formula; symmetry; system; experimental value; method; remark; result
In₂SeS; R3m, #160; -; -; r2SCAN+rVV10; -; formation energy -0.69 eV atom⁻¹
orthorhombic MgSiN2; Pna21; +2% biaxial strain in the (010) plane; -; PET-OMat-S (machine-learned potential); -; atomic volume 11.1 Å³/atom
C40 VSi2; P6422; -; volume = 12.82 Å³/atom (diffraction); PBE; -; atomic volume 12.9 Å³/atom
MgZnO₂; P4̄m2, #115; (001) in-plane biaxial strain of +1.5%, no out-of-plane cell relaxation; -; PBE; -; "lowest Γ-point phonon frequency excluding acoustic modes (imaginary reported as negative) 185.6 cm-1; average ε∞ 3.825"
cubic CsPbCl₃; Pm3̄m, #221; +0.8% (001) biaxial strain; -; PBE; -; "ΔE vs. the undeformed cell 0.647 meV atom⁻¹; average in-plane normal stress (+ tensile, − compressive) 0.419 GPa"
Mn2PtNi; Pmmm; +1.5% biaxial strain in the (001) plane, other dimensions held; -; LDA; "doubtful; without LO-TO splitting"; highest Γ-point phonon frequency 292 cm-1
cubic perovskite BaNbO3; Pm-3m; -; -; MACE-MPA-0 (machine-learned potential); -; bulk modulus 156 GPa
TaNb2C3; I4/mmm; -; -; SevenNet-l3i5 (machine-learned potential); -; "polycrystalline shear modulus in the Voigt-Reuss-Hill approximation 163.1 GPa; VRH Young's modulus 415.5 GPa; elastic modulus C11 513.8 GPa; elastic modulus C12 274.5 GPa; elastic modulus C13 133.1 GPa; elastic modulus C33 649.9 GPa"